DFT results

AgCo2Ni [P4mm] by DFT-LDA -> density of states within about 0.2 eV of the Fermi energy 1.083 states/eV per atom, average Fermi velocity 2.750 10⁵ m/s, spin polarization near the Fermi level -65.84 %, largest atomic spin magnetic moment 1.656 Bohr magnetons
NiAs-type CrSb by GGA-PBEsol -> cell parameter a 3.945 angstrom, unit cell dimension c 5.726 angstrom, ρ 7.476 g cm⁻³, mean NN distance 2.690 angstrom, shortest bond length from Sb to its first coordination sphere 2.690 angstrom, longest Sb–X distance (X = first-shell neighbor) 2.690 angstrom; vs experimental value: a = 4.13, c = 5.45 Å (NiAs type), density 7.11 g/cm³ (hexagonal, 298 K)
coesite (SiO2), biaxially strained by -4.5% in the (001) plane by MACE-MPA-0 (machine-learned potential) -> V/N 11.1 Å3/atom; vs experimental value: unstrained SiO2 (C2/c): volume 11.39 Å³/atom (diffraction)
Ta2ScYO8 [P2, No. 3], under biaxial strain of +1.5% in the (001) plane, other dimensions fixed by DFT-LDA -> strain-induced change in total energy 4.468 meV per atom, average of the two in-plane principal stresses (tension taken as positive) 4.007 GPa
InB3N3As [Pmm2, No. 25] by revPBE+D3(BJ) -> effective mass of electrons 0.55 mₑ
ordered CoGe0.5Si0.5 [P21, No. 4] by MACE-MPA-0 (machine-learned potential) -> heat of formation -0.39 eV atom⁻¹
TiZrBa2O6 [P4mm, No. 99] by GGA-PBE -> minimum optical phonon frequency ω_min at the Γ point (imaginary modes negative) 82.29 1/cm, mean high-frequency relative permittivity 5.250, zero-frequency electronic refractive index (directional average) 2.291, Δn (ne − no) -0.100
Ge3Hf3N8 [P-6] by GLLB-SC -> hole effective mass mh* harmonically averaged over directions 1.927 mₑ
Sc7CCl12 [R-3], at 8 GPa by GGA-PBE -> V/N 18.8 Å3/atom
Sc2YN3 [C2/m, No. 12] by r2SCAN meta-GGA (remark: doubtful) -> effective mass of electrons 0.23 mₑ
LaSiGeTaO8 [I-4m2, No. 119], biaxially strained by +1.5% in the (100) plane by GGA-PBE -> V/N 12.9 Å3/atom
Pd by r2SCAN meta-GGA -> stiffness matrix element C44 62.98 GPa; vs experimental value: C44 71.6 GPa (single crystal, 298 K)